Computed values

Na2CdHfSe2Te2 [Fmm2] by DD-PBE0 => calculated minimum vertical band gap 2.388 eV
ordered In0.25Al0.75As [Pm] by PBE0@PBE => calculated minimum vertical band gap 2.693 eV
CaPdTe [F-43m] by GW (G0W0 from r2SCAN) => calculated minimum vertical band gap 0.497 eV
NaScTe2 [P63/mmc] by HSEsol => calculated minimum vertical band gap 2.041 eV
BaSrSbCl [R3m] by PBEsol+D3(BJ) => calculated minimum vertical band gap 0.926 eV
Au4K4SSe2Te [Imm2] by HISS => calculated minimum vertical band gap 3.323 eV, hole conductivity effective mass (directional harmonic mean) 0.772 m0
Ba4O5Pb [I4], +3% biaxial strain in the (001) plane by HISS+SOC => calculated minimum vertical band gap 4.013 eV
β-cristobalite silicon(IV) oxide [I-42d], -0.8% biaxial strain in the (001) plane by HSE06 => calculated minimum vertical band gap 7.637 eV, strain energy 0.353 meV atom⁻¹, mean in-plane stress (negative in compression) -0.372 GPa; vs measured: unstrained SiO2 (P42/mnm): optical gap = 8.75 eV (single crystal, 290 K, optical absorption threshold)
rhombohedral Bi2Te3 [R-3m], at 4.5 GPa by rVV10 => calculated minimum vertical band gap 0.202 eV; vs measured: Bi2Te3 (R-3m) at ambient pressure: smallest direct gap = 0.18 eV
As2GeTe4 [R-3m], -1.2% biaxial strain in the (0001) plane by LDA => calculated minimum vertical band gap 0.313 eV
CaF2 [Fm-3m], +1% uniaxial strain along [110] by PBEsol => calculated minimum vertical band gap 7.466 eV; vs measured: unstrained CaF2 (Fm-3m): smallest direct gap = 12.1 eV (far-UV reflectance)
orthorhombic diantimony trisulfide, +4.5% biaxial strain in the (001) plane by HSE06+D3(BJ) => calculated minimum vertical band gap 1.620 eV; vs measured: unstrained Sb2S3 (Pnma): smallest direct gap = 1.72 eV (single crystal, direct, optical absorption)
fluorite thorium(IV) oxide, -2.25% uniaxial strain along [111], other dimensions held by HSE06 => calculated minimum vertical band gap 6.271 eV; vs measured: unstrained ThO2 (Fm-3m): band gap = 5.75 eV
tetragonal germanium(IV) oxide, -1% uniaxial strain along [001] by PBEsol => calculated minimum vertical band gap 1.682 eV; vs measured: unstrained GeO2 (rutile, P42/mnm): band gap = 4.68 eV
As4Ga2SiZn [I-42m], -1% biaxial strain in the (100) plane by HSE06 => calculated minimum vertical band gap 1.671 eV, strain energy 1.785 meV atom⁻¹, mean in-plane stress (negative in compression) -1.299 GPa
PbS2Te2Zn3 [R3m], on the lattice of CdZn3S2Te2 by HSE06 => calculated minimum vertical band gap 1.576 eV
InS2Sc [P63/mmc], -4.5% biaxial strain in the (0001) plane, other dimensions held by HSE06 (remark: doubtful) => calculated minimum vertical band gap 2.154 eV
Rb2SiCl6 [Fm-3m] by HSE06 => calculated minimum vertical band gap 4.747 eV
matlockite-type BrFPb by RS-DDH => calculated minimum vertical band gap 4.069 eV
ordered Mg0.5Hg0.5Te [R3m], on the lattice of MgCdTe2 by HSE06 => calculated minimum vertical band gap 1.003 eV
beta-selenious anhydride by GW (G0W0 from r2SCAN) => calculated minimum vertical band gap 5.977 eV
Cu2LaLuO2Se2 [P4mm] by r2SCAN+D4 => calculated minimum vertical band gap 1.530 eV
gallium orthoniobate [I-4] by HSEsol => calculated minimum vertical band gap 6.638 eV
HgS2Se2Zn3 [Pm] by AM05 => calculated minimum vertical band gap 0.705 eV
Al3As3InSb [P3m1] by LDA => calculated minimum vertical band gap 0.331 eV
anatase HfO2 [I41/amd], at 3 GPa by optB88-vdW => calculated minimum vertical band gap 4.589 eV; vs measured: HfO2 (monoclinic, P21/c) at ambient pressure: smallest direct gap = 5.61 eV (powder, 300 K, diffuse reflectance)
CsKSSb2Se3 [P1], -2.25% biaxial strain in the (001) plane, other dimensions held by HSE06 => calculated minimum vertical band gap 2.330 eV
CuCd2GaSe4 [I-4] by HSE06 => calculated minimum vertical band gap 1.225 eV
KAgSe [P4/nmm], +1.8% shear strain between [001] and [110] by DD-r2SCANH => calculated minimum vertical band gap 1.900 eV
NaSTeY [R3m], on the lattice of YInSTe by HSE06 => calculated minimum vertical band gap 2.337 eV
Al5N2P3 [Imm2], on the lattice of Al5N2As3 by MS2 => calculated minimum vertical band gap 0.411 eV
AgCuS4Sr2 [C2/m] by WC (remark: doubtful: the gap is so narrow that the bands may be crossed or inverted) => calculated minimum vertical band gap 0.537 eV